According to r²SCAN, monoclinic Ni$_2$La$_5$As in P2$_1$/m, No. 11 (remark: the magnetic order is undecided) has a largest local moment of 0.08 μ_B, a magnetic polarization J of 0.00 T and an absolute DOS spin polarization at E$_F$ of 1 %.
At the r2SCAN+rVV10 level, orthorhombic GeIr$_2$O$_7$ in Pnma, No. 62 (remark: the magnetic order is undecided) shows a largest local moment of 0.08 μ_B, a magnetic polarization J of 0.05 T, an absolute DOS spin polarization at E$_F$ of 2 % and a lowest energy among non-FM spin configurations, referenced to FM of 1 meV per magnetic atom.
According to r²SCAN, Au3IrOF4 in P1 (remark: the magnetic order is undecided) has a largest local moment of 0.64 μ_B, a magnetic polarization J of 0.04 T, an absolute DOS spin polarization at E$_F$ of 18 % and a lowest energy among non-FM spin configurations, referenced to FM of -3 meV per magnetic atom.
At the r²SCAN level, orthorhombic FeTi$_3$C$_4$ in Cmmm, No. 65 shows a largest local moment of 1.92 μ_B, a magnetic polarization J of 0.00 T, an absolute DOS spin polarization at E$_F$ of 0.00 % and a lowest energy among non-FM spin configurations, referenced to FM of -15 meV per magnetic atom.
According to r²SCAN, orthorhombic Mn$_3$CaO$_4$ in P2$_1$2$_1$2, No. 18 has a largest local moment of 4.11 μ_B, a magnetic polarization J of 0.00 T and a lowest energy among non-FM spin configurations, referenced to FM of -147.8 meV per magnetic atom.
At the r²SCAN level, Zr2Cr3Bi in P21/m shows a largest local moment of 2.98 μ_B, a magnetic polarization J of 0.00 T, an absolute DOS spin polarization at E$_F$ of 0.00 % and a lowest energy among non-FM spin configurations, referenced to FM of -241 meV per magnetic atom.
According to r2SCAN+rVV10, trigonal Ti$_2$CoTe$_5$ in P3m1, No. 156 (remark: the magnetic order is undecided) has a largest local moment of 0.75 μ_B, a magnetic polarization J of 0.02 T, an absolute DOS spin polarization at E$_F$ of 17 % and a lowest energy among non-FM spin configurations, referenced to FM of 0.0 meV per magnetic atom.
At the r²SCAN level, cubic InCo$_2$Sc in Fm$\bar{3}$m, No. 225 shows a largest local moment of 1.44 μ_B, a magnetic polarization J of 0.00 T, an absolute DOS spin polarization at E$_F$ of 0.00 % and a lowest energy among non-FM spin configurations, referenced to FM of -138 meV per magnetic atom.
According to r²SCAN, orthorhombic VTa$_3$ in Immm, No. 71 has a largest local moment of 1.32 μ_B, a magnetic polarization J of 0.00 T, an absolute DOS spin polarization at E$_F$ of 0.00 % and a lowest energy among non-FM spin configurations, referenced to FM of -25 meV per magnetic atom.
At the r2SCAN+rVV10 level, Cu2TiO3(SeO3) in P-1 (remark: the magnetic order is undecided) shows a largest local moment of 0.69 μ_B, a magnetic polarization J of 0.20 T and a lowest energy among non-FM spin configurations, referenced to FM of 0.0 meV per magnetic atom.
According to r²SCAN, triclinic AgCrGe$_2$ in P1, No. 1 (remark: the magnetic order is undecided) has a largest local moment of 2.51 μ_B, a magnetic polarization J of 0.13 T and an absolute DOS spin polarization at E$_F$ of 1 %.
At the r2SCAN+U level, Rb3LiMn2ScF11 in Fmmm shows a largest local moment of 4.21 μ_B, a magnetic polarization J of 0.00 T and a lowest energy among non-FM spin configurations, referenced to FM of -29 meV per magnetic atom.
At the r2SCAN+rVV10 level, NiSO3·5H2O in P1 (remark: the magnetic order is undecided) shows a largest local moment of 1.69 μ_B, a magnetic polarization J of 0.15 T and a lowest energy among non-FM spin configurations, referenced to FM of 0.0 meV per magnetic atom.
At the r2SCAN+U level, monoclinic VMnO$_3$ in Cc, No. 9 shows a largest local moment of 4.06 μ_B, a magnetic polarization J of 0.00 T and a lowest energy among non-FM spin configurations, referenced to FM of -8 meV per magnetic atom.
According to r²SCAN, orthorhombic MoYO$_3$ in Pnma, No. 62 has a largest local moment of 1.50 μ_B, a magnetic polarization J of 0.00 T and a lowest energy among non-FM spin configurations, referenced to FM of -156 meV per magnetic atom.
At the HSE06+D3 level, tetragonal Cu$_2$GeO$_4$ in I4$_1$/a, No. 88 shows a largest local moment of 0.74 μ_B, a magnetic polarization J of 0.00 T and a lowest energy among non-FM spin configurations, referenced to FM of -22 meV per magnetic atom. Measurements on Cu2GeO4 (I41/amd) find an ordered moment of 0.89 μB (for Cu, 2 K, neutron powder diffraction).